| Crystal | Space group | Case | Theory | Result | measured |
|---|---|---|---|---|---|
| CaGaN | P4/nmm, no. 129 | - | DFT (r2SCAN) | lattice constant a 3.561 Å; lattice constant c 7.505 Å; density 4.321 g/cm³; mean distance to the nearest neighbour 2.031 Å | a = 3.57, c = 7.558 Å (Z phase, filled θ-CuTi type); CaGaN (phase not stated): density = 4.29 g/cm³ (tetragonal) |
| 3C-GaP | - | -2% (111) biaxial strain | DFT (PBEsol) | lattice constant a 5.382 Å; density 4.293 g/cm³; mean distance to the nearest neighbour 2.325 Å; shortest distance from Ga to its first shell of neighbours 2.325 Å; longest distance from Ga to its first shell of neighbours 2.348 Å; strain normal to the (111) plane 0.852 % | unstrained GaP (F-43m): a = 5.45 Å (300 K), density = 4.1297 g/cm³ (single crystal, 300 K) |
| α-Cr | - | - | DFT (PBEsol) | lattice constant a 2.812 Å; density 7.763 g/cm³; mean distance to the nearest neighbour 2.436 Å; mean distance from Cr to its 8 nearest neighbours 2.436 Å | a = 2.87 Å (bcc, 298 K), density = 7.19 g/cm³ (at STP) |
| B2 TiOs | Pm-3m | - | DFT (PBEsol) | lattice constant a 3.061 Å; density 13.79 g/cm³; mean distance to the nearest neighbour 2.651 Å; mean distance from Os to its 8 nearest neighbours 2.651 Å | a = 3.077 Å (B2) |
| CaMg2As2 | P-3m1, no. 164 | under 3 GPa | DFT (PBEsol) | lattice constant a 4.274 Å; lattice constant c 6.891 Å; density 3.633 g/cm³; mean distance to the nearest neighbour 2.681 Å; shortest distance from As to its first shell of neighbours 2.605 Å; longest distance from As to its first shell of neighbours 2.986 Å | CaMg2As2 (Al2CaSi2 type, P-3m1) at ambient pressure: density = 3.4 g/cm³ (X-ray density); CaMg2As2 (P-3m1) at ambient pressure: a = 4.34, c = 7.13 Å (diffraction) |
| NaCl-type RbI | - | - | DFT (PBEsol) | lattice constant a 7.299 Å; density 3.627 g/cm³; mean distance to the nearest neighbour 3.650 Å; shortest distance from I to its first shell of neighbours 3.650 Å; longest distance from I to its first shell of neighbours 3.650 Å | a = 7.32 Å (rocksalt), density = 3.55 g/cm³ (cubic, 298 K) |
| ordered Sc0.5In0.5N | R3m, no. 160 | - | DFT (PBEsol) | lattice constant a 3.489 Å; lattice constant c 16.88 Å; density 5.256 g/cm³; mean distance to the nearest neighbour 2.104 Å; shortest distance from N to its first shell of neighbours 2.078 Å; longest distance from N to its first shell of neighbours 2.168 Å | - |
| LiMgAs | F-43m | at 5 GPa | DFT (PBEsol) | lattice constant a 5.989 Å; density 3.283 g/cm³; mean distance to the nearest neighbour 2.593 Å; shortest distance from As to its first shell of neighbours 2.593 Å; longest distance from As to its first shell of neighbours 2.593 Å; change in volume -8.236 % | LiMgAs (MgAgAs type, F-43m) at ambient pressure: a = 6.22 Å |
| GaAlAs2 | P3m1 | - | DFT (PBEsol) | lattice constant a 4.001 Å; lattice constant c 6.585 Å; density 4.485 g/cm³; mean distance to the nearest neighbour 2.454 Å | - |
| zinc-blende BP | - | under uniaxial strain of -2.4% in the [111] direction | DFT (PBEsol) | lattice constant a 4.492 Å; density 3.063 g/cm³; mean distance to the nearest neighbour 1.925 Å; shortest distance from B to its first shell of neighbours 1.925 Å; longest distance from B to its first shell of neighbours 1.952 Å; mean transverse strain 0.250 % | unstrained BP (zinc blende, F-43m): a = 4.538 Å (single crystal, 100 K, single-crystal XRD); unstrained BP (zincblende, F-43m): density = 2.91 g/cm³ |
| ordered Ga0.5Al0.5P | P-4m2, no. 115 | - | DFT (PBEsol) | lattice constant a 3.856 Å; lattice constant c 5.448 Å; density 3.252 g/cm³; mean distance to the nearest neighbour 2.361 Å | - |
| galena (PbS) | - | - | DFT (PBEsol) | lattice constant a 5.903 Å; density 7.726 g/cm³; mean distance to the nearest neighbour 2.951 Å; mean distance from S to its 6 nearest neighbours 2.951 Å | a = 5.936 Å (galena), density = 7.5 g/cm³ (300 K) |